Calculations on 1T-PtTe2 with SCAN (remark: doubtful: it includes the strain energy of another functional's geometry) yield a formation energy from the elements of -0.53 eV atom⁻¹. Experimentally, it has a formation enthalpy of -81 kJ/mol (powder, 298.15 K, calorimetry).

Calculations on Ag2MnGaSe4 in Aem2, #39 with TM (remark: doubtful: it includes the strain energy of another functional's geometry) yield a formation energy from the elements of -0.23 eV atom⁻¹.

Calculations on Zr2MnSi2 in C2/m with DFT-r2SCAN yield a formation energy from the elements of -0.74 eV atom⁻¹.

With DFT-PBEsol, we obtain for Lu2Si2S7 in C2/m a formation energy from the elements of -1.14 eV atom⁻¹.

With DFT-PBEsol, we obtain for CrAu4 in C2/m, #12 a formation energy from the elements of 0.04 eV atom⁻¹.

Calculations on PtNiCu2Al6 in P3m1, #156 with DFT-HSE06 (remark: doubtful: it includes the strain energy of another functional's geometry) yield a formation energy from the elements of -0.58 eV atom⁻¹.

Calculations on HfNi2Al5 in I4/mmm, #139 with DFT-PBEsol yield a formation energy from the elements of -0.57 eV atom⁻¹.

With DFT-PBEsol, we obtain for KPbTa2O6 in Fm-3m, #225 a formation energy from the elements of -2.48 eV atom⁻¹.